Simulation summary

[HSEsol] NaCl-type samarium monosulfide, 4f electrons not frozen in the core: net magnetization = 3.0 Bohr magnetons per atom
[B3LYP] half-Heusler SnPtMn (No. 216): net magnetization = 1.5 Bohr magnetons per atom; vs experimental value: saturation moment per atom = 1.17 μB (C1b)
[HSE06+D3] GdFe3(BO3)4 (R32) (remark: in its own antiferromagnetic order): net magnetization = 0.0 Bohr magnetons per atom
[revTPSS] fcc Ca (Fm-3m): net magnetization = 0.0 Bohr magnetons per atom
[DFT-LDA] lacunar spinel Nb4GaS8: net magnetization = 0.0 Bohr magnetons per atom
[r2SCAN+D3] β-tungsten oxide (W10O29): net magnetization = 0.0 Bohr magnetons per atom
[optB88-vdW] cementite (iron carbide) (No. 62): net magnetization = 1.4 Bohr magnetons per atom; vs experimental value: saturation moment per atom = 1.2 μB (cementite, 291 K, average per Fe atom at 18 C)
[optB88-vdW] ferberite (FeWO4) (P2/c) (remark: in its own antiferromagnetic order): net magnetization = 0.0 Bohr magnetons per atom
[DFT-LDA] KYbW2O8 (C2/c): net magnetization = 0.1 Bohr magnetons per atom
[r2SCAN+D3] cobalt carbonate (CoCO3) (No. 167) (remark: D3 may have made this false; in its own antiferromagnetic order): net magnetization = 0.0 Bohr magnetons per atom
[revPBE] CuHgSe2O6 (No. 14) (remark: it relaxed far from the starting structure; in its own antiferromagnetic order): net magnetization = 0.0 Bohr magnetons per atom
[DFT-LDA] NaCl-type ytterbium phosphide: net magnetization = 0.0 Bohr magnetons per atom
[revPBE+D3] LaCoGe3 (I4mm): net magnetization = 0.0 Bohr magnetons per atom
[PBE+D3] Ba2NiWO6 (Fm-3m) (remark: in its own antiferromagnetic order): net magnetization = 0.0 Bohr magnetons per atom
[optB86b-vdW] YFe3 (R-3m): net magnetization = 1.3 Bohr magnetons per atom; vs experimental value: net moment = 1.22 μB/atom (at a low temperature)
[rVV10] IrHo (No. 221) (remark: 4f moments left out): net magnetization = 0.0 Bohr magnetons per atom